First-principles data

HSE12s gives La2SiO5 (C2/c) (-1.5% biaxial strain in the (001) plane) a calculated min. direct gap of 5.804 eV and a harmonic mean of the directional hole effective masses of 2.113 m_0.
vdW-DF2 gives CdSnZn2O4 (P2/m) a calculated min. direct gap of 1.283 eV.
DFT-HSE06 gives ordered In0.2Ga0.8N (Cm) a calculated min. direct gap of 2.214 eV. In the lab, In0.2Ga0.8N (alloy, P63mc) shows a band gap of 2.4 eV (film, 298 K, n-type, corrected for Fermi energy using interpolated electron mass, resonant Raman scattering).
vdW-DF3-opt2 gives ordered In0.6Al0.4P0.6As0.4 (Cm) a calculated min. direct gap of 0.940 eV.
DD-RSH-CAM predicts that CBr3F (Pnma) (at 6 GPa) has a calculated min. direct gap of 5.806 eV.
DFT-HSE06 predicts that Rb2CaF2I2 (I4/mmm) has a calculated min. direct gap of 5.313 eV.
evGW@r2SCAN predicts that alpha-tetrathiafulvalene (C6H4S4) (P21/c) has a calculated min. direct gap of 3.634 eV.
DFT (LDA) gives Cs2SiF6 (Fm-3m) a calculated min. direct gap of 7.065 eV.
r2SCAN+D3(BJ) gives Ag6AsPS6 (R3) (at 0.5 GPa) a calculated min. direct gap of 1.847 eV.
sX-LDA predicts that InAlS2 (Cm) has a calculated min. direct gap of 1.240 eV.
GW (G₀W₀@HSE06) gives N (R-3c) (at 2 GPa) a calculated min. direct gap of 13.06 eV. Experimentally, N2 (Pa-3) has an optical gap of 8.5 eV (film, 6 K, VUV absorption).
DFT-HSE06 gives Pb4SnSe2Te3 (R3m) (at 2 GPa) a calculated min. direct gap of 0.615 eV.
rev-vdW-DF2 gives HgGaCl4 (P-1) (at 2 GPa) a calculated min. direct gap of 2.689 eV.
RS-DDH gives SrBaO4 (C2/m) a calculated min. direct gap of 5.183 eV.
DFT-r2SCAN gives ordered Mg0.2Zn0.8S0.6Se0.4 (Imm2) a calculated min. direct gap of 2.452 eV.
DFT-HSE06 gives ordered Sr1.5Ca2.5NiS6 (R32) (-0.8% biaxial strain in the (11-20) plane) a calculated min. direct gap of 1.022 eV.
DFT-r2SCAN gives YAu3O6 (C2/m) a calculated min. direct gap of 1.366 eV.
DFT-PBEsol gives In2Tl2Al3P7 (R3m) a calculated min. direct gap of 0.238 eV.
r2SCAN0 gives BeNa2GeO4 (I-4) a calculated min. direct gap of 7.087 eV.
DFT (LDA) gives Mg3Pb3Se2Te4 (P3m1) (on the lattice of Mg3Cd3Se2Te4) a calculated min. direct gap of 0.866 eV.
DFT-HSE06 gives AgIn3Sb2Te2 (P-4m2) a calculated min. direct gap of 0.496 eV.
DSH gives H8P2ClF (F-43m) a calculated min. direct gap of 7.896 eV.
DD-RSH-CAM gives GaAlSe3 (Cmc21) a calculated min. direct gap of 2.089 eV.
SCAN+rVV10 predicts that rhombohedral BaBiO3 (-3% uniaxial strain along [0001]) has a calculated min. direct gap of 1.256 eV.